First-principles data

[r2SCAN] TaPbRbO₄ (P2₁/m): atomic volume = 22 Å³/atom
[r²SCAN+rVV10] cadmium sulfide (CdS) (R3m): atomic volume = 25 Å³/atom [measured: CdS (F-43m): volume = 24.81 Å³/atom (diffraction)]
[r2SCAN] TiY₂S₅ (Pnma): atomic volume = 19 Å³/atom
[r2SCAN] PdAg (Fd-3m): atomic volume = 16 Å³/atom
[r2SCAN] K2HfOsO6 (Fm-3m): atomic volume = 13 Å³/atom
[r2SCAN] Nb₆C₅O (C2/m): atomic volume = 11 Å³/atom
[r²SCAN+rVV10] PdTeI₂ (P1̄): atomic volume = 31 Å³/atom
[r2SCAN] Sn₂Fe₃Ti₂ (R3m): atomic volume = 16 Å³/atom
[r2SCAN] InPd₂Tb₂ (P4/mbm): atomic volume = 22 Å³/atom
[r2SCAN] AlAu₂Hf₂ (Cmmm): atomic volume = 19 Å³/atom
[r²SCAN+U] NbCu₂SmSr₂O₈ (I4/mcm): atomic volume = 13 Å³/atom
[r2SCAN] AgMoO₆P (P2₁/c): atomic volume = 13 Å³/atom [measured: volume = 12.73 Å³/atom (diffraction)]
[r2SCAN] YAu8In2 (C2/m): atomic volume = 20 Å³/atom
[r2SCAN] Sr2PdAu4Ga3 (P-4m2): atomic volume = 21 Å³/atom
[r2SCAN] CaNi5 (Imma): atomic volume = 13 Å³/atom
[r²SCAN+U] Fr₃CeP₂O₈ (P3̄m1): atomic volume = 19 Å³/atom
[r2SCAN] SnIn₂Pd₄Ba (R3̄m): atomic volume = 22 Å³/atom
[r2SCAN] ordered Zr₀.₈Ti₀.₂ (Ibam): atomic volume = 22 Å³/atom
[r²SCAN+rVV10] C₁₁H₉FN₂O₅ (P1̄): atomic volume = 10 Å³/atom
[r2SCAN] Ti4WPd3 (P4/mmm): atomic volume = 16 Å³/atom
[r2SCAN] MoNbSi₄ (P2): atomic volume = 14 Å³/atom
[r2SCAN] PdTi₂N (R3m): atomic volume = 13 Å³/atom
[r2SCAN] TlSc₂P (R3̄m): atomic volume = 22 Å³/atom
[r2SCAN] Sc2PtGa (P21/m): atomic volume = 19 Å³/atom
[r2SCAN] Cr2Sb3 (C2/m): atomic volume = 23 Å³/atom
[r²SCAN+rVV10] PtSO4 (Cc): atomic volume = 14 Å³/atom
[r²SCAN+rVV10] cesium platinum iodide (Cs₂PtI₆) (Fm3̄m): atomic volume = 40 Å³/atom [measured: volume = 38.59 Å³/atom (diffraction)]
[r2SCAN] IrY₄Ge₃ (Pmm2): atomic volume = 23 Å³/atom
[r²SCAN+rVV10] BaAgScSe3 (P21/m): atomic volume = 26 Å³/atom
[r2SCAN] Ni₅B₃ (I4/mcm): atomic volume = 8 Å³/atom
[r2SCAN] IrVTaTi (Pmmm): atomic volume = 15 Å³/atom
[r2SCAN] ZnNiScY (F4̄3m): atomic volume = 19 Å³/atom